{"formula": "MgSb2O6", "sg": "P-31m", "xc": "GW (G0W0@r2SCAN)", "calculated smallest direct gap [eV]": 4.982, "measured": "MgSb2O6 (P42/mnm): optical gap = 4.3 eV (powder, optical)"}